| Formula | Symmetry | System | Functional | Remark | Result | experiment |
|---|---|---|---|---|---|---|
| C6H4ClNO2 | P1 | at 4 GPa | HSE06+D3(BJ) | - | lowest zone-center optical phonon frequency (negative if imaginary) 85.54 cm-1 | - |
| Sc-Pd-Ni-Ga compound ScPdNiGa | P63mc | - | HSE06 | - | calculated E_gap 0.00 eV | - |
| U3O8 (uranous-uranic oxide) | P-31m | - | BEEF-vdW | doubtful | DOS within ~0.4 eV of EF 0.882 states/eV per atom; electron spin polarization in an energy window around EF 72.48 % | - |
| Al3HfRh8 | P3m1 | - | MACE-MPA-0 (machine-learned potential) | - | lowest zone-center optical phonon frequency (negative if imaginary) -119.5 cm-1 | - |
| osmium gallium oxide OsGaO4 | P21/c | biaxially strained by -1% in the (100) plane | vdW-DF-cx | - | DOS within ~0.4 eV of EF 0.545 states/eV per atom | - |
| magnesium mercury zinc sulfide MgHg2ZnS4 | R3m | - | SCAN0 | - | calculated E_gap 2.44 eV | - |
| L10 TiIr | - | -2.4% uniaxial deformation along [001] | TPSS | - | average volume per atom 14.8 A^3/atom | unstrained TiIr (P4/mmm): volume = 14.74 Å³/atom (diffraction) |
| AuSbTe2 | Amm2 | - | HSE06 | doubtful: it includes the strain energy of another functional's geometry | heat of formation -0.03 eV per atom | - |
| Mo4AlSn | I422 | - | MACE-MPA-0 (machine-learned potential) | - | bulk modulus B 201 GPa | - |
| BiGaSeO6 | P312 | - | SCAN+rVV10 | - | directionally averaged hole effective mass (harmonic mean) 0.558 m_e | - |
| magnesium zinc oxide MgZn2O3 | P3m1 | +2.4% uniaxial deformation along [11-20] | r2SCAN | - | a 3.245 Å; length of lattice vector c 15.37 Å; mass density 4.732 g cm⁻³; average nearest-neighbor distance 1.974 Å; shortest Mg nearest-neighbour distance 1.962 Å; d_max from Mg to its first coordination shell 1.985 Å | - |
| In6AlP7 | R3m | - | PET-OMAD-S (machine-learned potential) | - | heat of formation -0.24 eV per atom | - |
| LiNbO3-type lithium metatantalate | - | +1.12% [0001]/[11-20] shear strain | PBEsol | - | electron band mass 0.92 m_e | - |
| barium osmium fluoride BaOsF6 | R-3m | - | AM05 | - | total magnetic moment per atom 0.25 μB per atom | - |
| cadmium tin selenide CdSn4Se5 | I4/m | - | HSE06 | - | calculated lowest direct band-gap energy E_dir 0.517 eV | - |
| La-Fe-Ga compound LaFe2Ga | P63/mmc | - | PBEsol | doubtful: two programs disagree under PBEsol | total magnetic moment per atom 0.49 μB per atom | - |
| Pb3Ge3Si2 | R3m | at the lattice parameters of Sn3Ge3Si2 | r2SCAN | - | DOS within ~0.2 eV of EF 0.243 states/eV per atom | - |
| barium aluminum tin oxide BaAl2SnO6 | P4/mmm | - | rigid-ion Morse (force field) | - | average volume per atom 10.7 A^3/atom | - |
| In2Ga4TeS3Se2 | Cm | +1.5% shear strain between [010] and [001] | r2SCAN+D3(BJ) | - | calculated E_gap 1.47 eV | - |
| ZnSnSSe | P63mc | biaxially strained by +1% in the (0001) plane | HSE06 | - | calculated lowest direct band-gap energy E_dir 1.439 eV | - |
| W-Co-Ni-Rh compound W2Co2NiRh | C2 | - | r2SCAN | - | DOS within ~0.2 eV of EF 0.951 states/eV per atom | - |
| Co-Ag-Ru compound Co4AgRu5 | P4/mmm | -1% uniaxial deformation along [100] | PBEsol+DMFT | - | maximum PM-phase persistent d-shell moment 0.449 μ_B; maximum equal-time d-shell moment 1.587 μ_B; quasiparticle mass enhancement 1.562 | - |
| Co-Pd-Ni compound Co4Pd3Ni3 | P3m1 | -1% uniaxial deformation along [11-20] | SevenNet-l3i5 (machine-learned potential) | - | strain energy 0.791 meV per atom; applied uniaxial stress (σ > 0 for tension) -2.084 GPa | - |
| kotulskite (PdTe) | P63/mmc | - | r2SCAN-L | - | average volume per atom 22.1 A^3/atom | volume = 21.17 Å³/atom (diffraction) |